C4H7N3O (P21/c): calculated and measured properties

Volume: experiment: 8.95 Å³/atom (150 K, diffraction) | calculated: r²SCAN+rVV10 8.41 Å³/atom